ordered ScCu2Ga1.5Al0.5 (P-4m2), Ni on the Cu site (Ni_Cu) (site 1 of 3), 1/16 substitution by r2SCAN -> lattice constant a 3.888 Å, lattice constant c 10.34 Å, mean distance from the doped site to its 4 nearest neighbours 2.353 Å, change in volume per atom -0.327 %
Zr2S3 (R-3), Hf on the Zr site (Hf_Zr) (site 2 of 3), 1/16 substitution by r2SCAN -> lattice constant a 6.270 Å, lattice constant c 18.56 Å, mean distance from the doped site to its 6 nearest neighbours 2.557 Å, change in volume per atom -0.207 %
CsC2O2 (C2/m) by r2SCAN -> lattice constant a 11.12 Å, lattice constant b 7.018 Å, lattice constant c 4.836 Å [expt.: a = 11.177, b = 7.045, c = 4.742 Å (295 K, X-ray powder diffraction, on the paper's own axes)]
TiPd9Al2 (P4/mmm) by r2SCAN -> lattice constant a 3.889 Å, lattice constant c 11.58 Å
MgV2P2O10 (C2/m), Al on the vanadium site (Al_V), 1/6 substitution by r2SCAN -> lattice constant a 8.784 Å, lattice constant b 6.327 Å, lattice constant c 6.333 Å, mean distance from the doped site to its nearest neighbour 1.807 Å, change in volume per atom -1.442 %
Sc6RuP2 (P31m), Zr on the Sc site (Zr_Sc) (11-fold site), 1/18 substitution by r2SCAN -> lattice constant a 7.205 Å, lattice constant c 3.860 Å, mean distance from the doped site to its 11 nearest neighbours 3.057 Å, change in volume per atom -0.096 %
B20 PtAl (P213), Ir on the Pt site (Ir_Pt), 1/16 substitution by r2SCAN -> lattice constant a 4.875 Å, mean distance from the doped site to its 7 nearest neighbours 2.583 Å, change in volume per atom -0.170 %
Zr3Ge2SiN8 (Imm2) by PBEsol -> lattice constant a 5.894 Å, lattice constant b 6.192 Å, lattice constant c 9.082 Å